* CCl4 (space group #121): LDA calculated band gap 4.1 eV
* TaHfWMo (space group P4mm), on the lattice of TaNbWMo: HSE calculated band gap 0.0 eV
* Bi2Sb2SSeTe4 (space group #8), +1% uniaxial strain parallel to [001]: LDA calculated band gap 0.4 eV
* ZrPd2O6 (space group #162), +0.5% uniaxial strain parallel to [1-100]: HLE17 calculated band gap 1.2 eV
* Al2B3N5 (space group #160), -1.5% (0001) biaxial strain: HSE calculated band gap 3.8 eV
* ZnI2 (space group #164), with the lattice vectors of ZnAt2: HSE06+D3 calculated band gap 3.1 eV [measured: unstrained ZnI2 (I41/acd): band gap = 4.75 eV]
* ScGaAl2N4 (space group R3m), +2.25% biaxial strain in the (0001) plane: r²SCAN calculated band gap 3.0 eV
* Cd3Zn3S2Te4 (space group #156): HSE calculated band gap 0.9 eV
* Hf3In (space group Pm-3n): HSE calculated band gap 0.0 eV
* fluorite-type PtIn2, [110], [001] shear strain component = +1.5%: HSEsol calculated band gap 0.0 eV
* Ba2Cu3 (space group #166): r²SCAN calculated band gap 0.0 eV
* CaHOF (space group #160): HSE calculated band gap 6.7 eV
* Ga4Te3SSe2 (space group #8): revTPSS calculated band gap 0.8 eV
* BaSrMgP2 (space group #8): evGW@r2SCAN calculated band gap 1.9 eV
* RbLi2SeCl (space group #107): HSE calculated band gap 3.8 eV
* ordered BaS0.25Se0.75 (space group #65), under biaxial strain of +2.4% in the (100) plane, other dimensions fixed: r2SCAN+SOC calculated band gap 2.3 eV
* ordered BaSe0.5Te0.5 (space group #160): GGA-PBEsol calculated band gap 1.7 eV
* BaMg2O3 (space group #71): MS0 calculated band gap 3.8 eV
* MnZnGa (space group #129): LDA calculated band gap 0.0 eV
* SnGe2Te3 (space group #8): HSE calculated band gap 0.7 eV
* Ca2Al2Se5 (space group P-3m1), +1% biaxial strain in the (0001) plane: HSE06+D3 calculated band gap 1.6 eV
* HfZrMn4 (space group F-43m), -0.5% uniaxial strain along [110]: HSE calculated band gap 0.0 eV
* Cd2ZnO3 (space group #9): HSE calculated band gap 1.3 eV
* CsHS (space group #11), -0.5% (010) biaxial strain: DD-RSH-CAM calculated band gap 6.0 eV
* ScTe2 (space group P-1): r²SCAN calculated band gap 0.0 eV
* BaAgCl6 (space group R-3m): HSE calculated band gap 0.0 eV
* InGa3Al2P6 (space group #21): HSE calculated band gap 2.3 eV
* Cd3ZnS3Se (space group R3m): DD-RSH-CAM calculated band gap 2.6 eV
* Cu2Ga2S3Se (space group Cm): HSE12s calculated band gap 1.4 eV [measured: CuGaS1.5Se0.5 (alloy, I-42d): band gap = 2.29 eV (experimental value quoted from Samanta)]
* Ba3MgO4 (space group R-3c): r2SCAN+D4 calculated band gap 2.5 eV
* SrCaYAgSe4 (space group #10), +1.6% (001) biaxial strain: PBE0 calculated band gap 2.6 eV
* AuCu6Ge (space group #187): HSE calculated band gap 0.0 eV